When MnP-type FeP is calculated with PBE, the maximum spin magnetic moment on a single atom is 0.601 μB. In the lab, it shows an ordered moment of 0.41 μB (MnP type, for Fe, double helix).

We ran WC on SnPtSe4 [P-3m1] (remark: doubtful: it includes the strain energy of another functional's geometry) and found that its formation energy per atom is -0.3 eV atom⁻¹.

When Ga2AlPAs2 [#44] (-1% biaxial strain in the (001) plane) is calculated with PBE, the electron effective mass m* is 0.08 m_0.

When Li6NbAsO8 [P2] is calculated with vdW-DF-C09, the electron effective mass m* is 1.31 m_0.

We ran rigid-ion Morse (force field) on Sc2O3 [R-3c] and found that its mean atomic volume is 12 Å^3/atom. As measured, Sc2O3 (Ia-3) has a volume of 11.92 Å³/atom (diffraction).

We ran PBE on fluorite-type PtAl2 [#225] and found that its mean atomic volume is 18 Å^3/atom. Measurements on it find a volume of 17.20 Å³/atom (diffraction).

When Sb2S3 [#12] is calculated with revPBE+D3(BJ) (remark: doubtful: the k-points may have missed a band edge, or a crossing of bands), the computed Eg (direct) is 0.489 eV. In the lab, Sb2S3 (Pnma) shows a smallest direct gap of 1.72 eV (single crystal, optical absorption).

When HfSiN [#65] is calculated with vdW-DF-cx (remark: doubtful: it includes the strain energy of another functional's geometry), the formation energy per atom is -0.5 eV atom⁻¹.

We ran PET-OMat-S (machine-learned potential) on Mg2BiNbN4 [#119] and found that its min. optical phonon freq. at Γ (imag. as negative) is -254.3 cm-1.

We ran r2SCAN on Nb3Te4 [P63/m] (-3% uniaxial strain along [1-100], other dimensions held) and found that its average nearest-neighbor distance ⟨dNN⟩ is 2.790 Å, its minimum first-shell distance around Nb is 2.773 Å and its longest Nb bond length in the first coordination shell is 3.032 Å.

We ran PET-OMAD-S (machine-learned potential) on rhombohedral perovskite CsGeBr3 (-1% biaxial strain in the (0001) plane) and found that its ΔE vs. the undeformed cell is 0.655 meV atom⁻¹ and its avg. in-plane stress (+ = tension) is -0.325 GPa.

We ran r2SCAN on Pb2F2ClBr [#99] and found that its computed Eg (direct) is 3.458 eV.